Calculated properties

X1-lanthanum oxyorthosilicate by DFT-HSE06 -> theoretical Eg (direct) 6.31 eV
BaTeCl (Cmce) by DFT-HSE06 -> theoretical Eg (direct) 2.12 eV, theoretical band gap with SOC 1.45 eV
Ca2SnS4 (Pbam) by DFT-HSE06 -> theoretical Eg (direct) 1.78 eV, theoretical band gap with SOC 1.68 eV [expt.: Ca2SnS4 (orthorhombic): band gap = 2.32 eV]
BaCu6HgIn6O14 (R-3) by DFT-HSE06 -> theoretical Eg (direct) 1.93 eV, D_calc 6.59 g/cm3, energy above the convex hull of competing phases 52 meV atom⁻¹
Ag2S3 (Fdd2) by DFT-HSE06 -> theoretical Eg (direct) 1.76 eV
Ti2TaP6SeO24 (R3) by r2SCANh -> theoretical Eg (direct) 1.93 eV, D_calc 3.46 g/cm3
Ag2HgSnTe2Se2 (C2) by DFT-HSE06 -> theoretical Eg (direct) 0.45 eV, theoretical band gap with SOC 0.28 eV
Ga2AlP3 (P3m1) by DFT-HSE06 -> theoretical Eg (direct) 2.64 eV
barium metaniobate (P-3) by DFT-HSE06 -> theoretical Eg (direct) 5.55 eV, theoretical band gap with SOC 5.34 eV [expt.: BaNb2O6 (C2221): band gap = 3.77 eV (powder, diffuse reflectance), band gap = 3.84 eV (powder, diffuse reflectance)]
AlSi12C12NH (P-3m1) by DFT-HSE06 -> theoretical Eg (direct) 2.37 eV
silicon monoselenide (Cmcm) by HSE06+D3 -> theoretical Eg (direct) 0.50 eV, theoretical band gap with SOC 0.42 eV, D_calc 3.79 g/cm3, energy above the convex hull of competing phases 47 meV atom⁻¹
AgAu2Sc3O6 (Cmcm) by DFT-HSE06 -> theoretical Eg (direct) 3.38 eV, theoretical band gap with SOC 2.97 eV, D_calc 7.33 g/cm3, energy above the convex hull of competing phases -1 meV atom⁻¹
DyLuCu2O4 (P-3m1) by DFT-HSE06 (remark: 4f levels left out) -> theoretical Eg (direct) 4.09 eV
SrLa2O4 (Fd-3m) by DFT-HSE06 -> theoretical Eg (direct) 5.16 eV, theoretical band gap with SOC 5.13 eV, D_calc 5.23 g/cm3, energy above the convex hull of competing phases 61 meV atom⁻¹
cubic lanthanum aluminum oxide (Pm-3m) by DFT-HSE06 -> theoretical Eg (direct) 5.02 eV [expt.: LaAlO3 (perovskite, R-3c): band gap = 5.6 eV]
delafossite LaCuO2 (R-3m) by DFT-HSE06 -> theoretical Eg (direct) 3.97 eV, D_calc 5.39 g/cm3, energy above the convex hull of competing phases -38 meV atom⁻¹
ordered Cd0.5Zn0.5In2Se2S2 (P-4) by DFT-HSE06 -> theoretical Eg (direct) 2.18 eV
Ba3In8Al6Si6O35F2 (C2) by DFT-HSE06 -> theoretical Eg (direct) 3.60 eV, theoretical band gap with SOC 3.59 eV
calcium tetrafluoroborate (I-4m2) by PBE0 -> theoretical Eg (direct) 11.65 eV, D_calc 2.57 g/cm3
KNa11BiNb3O16 (Cm) by DFT-HSE06 -> theoretical Eg (direct) 3.98 eV
MgGeP2 (Pna21) by DFT-HSE06 -> theoretical Eg (direct) 2.37 eV [expt.: MgGeP2 (sphalerite, F-43m): band gap = 2.0 eV]
TlAgCd2As2S6 (I-42m) by r2SCAN+rVV10 -> theoretical Eg (direct) 1.90 eV
tritin tetroxide (P21/c) by DFT-HSE06 -> theoretical Eg (direct) 2.76 eV
ordered RbCuTe0.5S0.5 (P21/m) by DFT-HSE06 -> theoretical Eg (direct) 2.68 eV
K4AgBiTe (R3m) by DFT-HSE06 -> theoretical Eg (direct) 1.01 eV, theoretical band gap with SOC 0.55 eV
AgSc3S4Cl2 (P1) by DFT-HSE06 -> theoretical Eg (direct) 2.76 eV, theoretical band gap with SOC 2.58 eV
ordered Mg0.2Zn0.8O (Pna21) by DFT-HSE06 -> theoretical Eg (direct) 2.97 eV [expt.: Mg0.2Zn0.8O (alloy, Fm-3m): smallest direct gap = 4.73 eV (film, abstract says band gap)]
silicon carbide (P-3m1) by DFT-HSE06 -> theoretical Eg (direct) 2.69 eV [expt.: SiC (3C, F-43m): smallest direct gap = 6.0 eV (298 K)]
Bi12RuO20 (R3) by DFT-HSE06 -> theoretical Eg (direct) 2.36 eV, theoretical band gap with SOC 2.07 eV
Cs2Cd3Te4 (Ibam) by DFT-HSE06 -> theoretical Eg (direct) 2.49 eV [expt.: band gap = 2.45 eV (direct)]
GaVCl3 (R3c) by DFT-HSE06 -> theoretical Eg (direct) 3.69 eV
CuInW2O8 (C2/c) by HSEsol -> theoretical Eg (direct) 2.05 eV, theoretical band gap with SOC 1.97 eV, D_calc 8.16 g/cm3, energy above the convex hull of competing phases 0 meV atom⁻¹